{"formula": "Bi2Sb2Ga2Te9", "case": "point defect Sn_{Sb} in a sheet, 1 in every 4 substituted", "xc": "r2SCAN", "remark": "doubtful: the cells may differ in a second way, such as a distortion that only some of them made, so their differences needn't come from the stated change", "b [Å]": 11.49}
{"formula": "orthorhombic Ca2SnTe3", "sg": "Immm, No. 71", "case": "point defect Bi_{Sn}, x_Bi = 20%", "xc": "PBEsol", "remark": "doubtful: the k-mesh, or the interpolation on it, may be too coarse", "b [Å]": 6.337, "avg. dopant–NN distance (6 neighbors) [Å]": 3.173}
{"formula": "orthorhombic CaCl2", "sg": "Pnnm", "xc": "PBEsol", "b [Å]": 6.385, "unit-cell edge length c [Å]": 4.132, "observed": "a = 6.261, b = 6.429, c = 4.167 Å (298 K, X-ray powder diffraction, on the paper's own axes)"}
{"formula": "LiZrCu2Au2", "sg": "Imm2", "xc": "r2SCAN", "remark": "doubtful", "b [Å]": 5.459}
{"formula": "monoclinic Sn4Ge3Si5", "sg": "Pm, No. 6", "case": "point defect Mg_{Sn} (next to 2 Si and 2 Sn), 1 in every 8 substituted", "xc": "r2SCAN", "b [Å]": 4.038, "unit-cell edge length c [Å]": 10.38}
{"formula": "monoclinic Pb3Sn2HgTe6", "sg": "Pm, No. 6", "case": "point defect P_{Te} (next to 5 Pb and 1 Sn), 1 in every 12 substituted", "xc": "r2SCAN", "b [Å]": 4.461, "avg. dopant–NN distance (6 neighbors) [Å]": 2.999, "change in average atomic volume [%]": -2.630}
{"formula": "monoclinic HfZrS2Te2", "sg": "C2/m, No. 12", "xc": "r2SCAN+D3(BJ)", "b [Å]": 3.794, "unit-cell edge length c [Å]": 12.69, "density [g cm⁻³]": 6.192, "⟨dNN⟩ [Å]": 2.720, "average nearest-neighbor distance around S (CN = 3) [Å]": 2.594}
{"formula": "orthorhombic CsLiCu2Br4", "sg": "I222, No. 23", "xc": "HSE06", "remark": "doubtful: two programs disagree under PBEsol", "b [Å]": 8.686}